Computed values

1. tetragonal Zn₂SrGeP (I4mm): DFT-PBEsol (remark: without LO-TO splitting) highest Γ-point phonon frequency 273 cm^-1
2. monoclinic BiSbTe₃ (P2₁/m): DFT-PBEsol (remark: without LO-TO splitting) highest Γ-point phonon frequency 163 cm^-1; vs lab value: BiSbTe3 (alloy, R-3m): highest zone-centre phonon = 155.5 cm⁻¹ (Raman)
3. NaFeO6Cl (P312): MACE-MPA-0+D3(BJ) (machine-learned potential) (remark: doubtful: it relaxed to a cell whose proportions differ from the given one's by over 8%) Hill shear modulus 27.97 GPa, Hill Young's modulus E_H 72.61 GPa, second-order elastic constant C11 143.7 GPa, second-order elastic constant C12 78.93 GPa, second-order elastic constant C13 25.95 GPa, second-order elastic constant C33 63.05 GPa
4. orthorhombic Fe₂RuIrSr₂Si₄ (C222): MACE-MPA-0 (machine-learned potential) atomic volume 18 Å³/atom
5. tetragonal Pd₂B (I4/mcm): DFT-PBEsol atomic volume 12 Å³/atom; vs lab value: Pd2B (Pnnm): volume = 12.47 Å³/atom (diffraction)
6. monoclinic Ga₂AlAu₃Se₆ (C2/m): PET-OMat-S (machine-learned potential) Hill shear modulus 12.49 GPa, Hill Young's modulus E_H 34.75 GPa, Γ-point frequency of the computational cell's topmost phonon branch 300.0 cm^-1, ν_H 0.391, longitudinal sound speed in the polycrystalline material 3.163 km s⁻¹, transverse wave speed c_T in a polycrystalline solid 1.339 km s⁻¹
7. rhombohedral ordered Sn₀.₅Si₀.₁₂₅Ge₀.₃₇₅ (R3m): DFT (r2SCAN) minimum optical phonon frequency ω_min at the Γ point (imaginary modes negative) 33.48 cm^-1
8. rhombohedral Zn₃Cd₃MgS₇ (R3m): DFT-PBEsol minimum optical phonon frequency ω_min at the Γ point (imaginary modes negative) 26.09 cm^-1, relative permittivity ε_r (electronic contribution, averaged over directions) 5.914, isotropic average of the lattice thermal conductivity tensor at 300 K 7.739 W/(m·K), 300 K lattice thermal conductivity (LTC) transverse to the c axis 8.773 W/(m·K), κ_ph ∥ c at 300 K 5.671 W/(m·K), mean phonon thermal conductivity κ_ph at 300 K, excluding phonon-isotope scattering 8.067 W/(m·K)
9. monoclinic MoTiS₄ (Pm): rVV10 atomic volume 19 Å³/atom
10. monoclinic Ni₆Zr₂HfSc₃ (C2/m): DFT (LDA) (remark: doubtful: the cells may differ in a second way, such as a distortion that only some of them made, so their differences needn't come from the stated change) D(E) averaged from about 0.4 eV below to about 0.4 eV above E_F 0.902 states/eV per atom
11. tetragonal RbCl₂F (P4/mmm): DFT (LDA) total (electronic + ionic) dielectric constant 25
12. RbBC (P63/mmc): PET-OMAD-S (machine-learned potential) atomic volume 13 Å³/atom